Computed values

Compound & Space group & System & Theory & Calculated VBM–CBM gap [eV] & expt. \\
\hline
Ti$_{3}$Ir$_{2}$NiAl$_{3}$ & P$\bar{6}$2m & - & r2SCAN+SOC & 0.0 & - \\
Li$_{2}$HfZn$_{3}$ & P4/mmm & - & hybrid DFT (HSE06) & 0.0 & - \\
Hf$_{3}$Te$_{2}$ & I4/mmm & under biaxial strain of +1.5% in the (001) plane, other dimensions fixed & HSE06+D3(BJ) & 0.0 & - \\
HfZr$_{3}$Ta$_{2}$Nb$_{2}$Ge$_{4}$ & C2 & - & hybrid DFT (HSE06) & 0.0 & - \\
TlCdRhCl6 & P312 & -1% biaxial strain in the (10-10) plane & HISS+SOC & 3.8 & - \\
N2S3O & Cc & at 8 GPa & HSE06+D3(BJ) & 2.7 & - \\
Sn$_{2}$S$_{3}$Te & P$\bar{3}$m1 & (0001)-plane biaxial strain: +1% & r2SCAN+D3(BJ) & 0.8 & - \\
K$_{3}$La$_{3}$S$_{3}$Te$_{2}$Se & Cm & - & N12 & 2.1 & - \\
GaAlB$_{2}$P$_{4}$ & Pm & - & DD-r2SCANH & 1.3 & - \\
ScGa2N3 & Immm & - & r2SCANh & 2.9 & - \\
Ag$_{2}$Ga$_{2}$S$_{3}$Te & C2 & (010)-plane biaxial strain: +0.75% & AM05 & 0.8 & - \\
Mg$_{2}$ZnBN$_{3}$ & P6$_{3}$/mmc & - & DFT-PBEsol & 0.9 & - \\
Nb$_{2}$TiMo & Cmm2 & - & PBEsol+DMFT & 0.0 & - \\
LiIO$_{3}$ & P6$_{3}$ & - & hybrid DFT (HSE06) & 5.1 & band gap 4.37 eV (room-temperature experimental gap) \\
MnAu$_{2}$Ga & Fm$\bar{3}$m & [110] axis strained uniaxially by -1.2% & HISS & 0.0 & - \\
Ga$_{4}$PAs$_{2}$Sb & P$\bar{4}$2m & in the Al$_{4}$PAs$_{2}$Sb lattice & hybrid DFT (HSE06) & 0.9 & - \\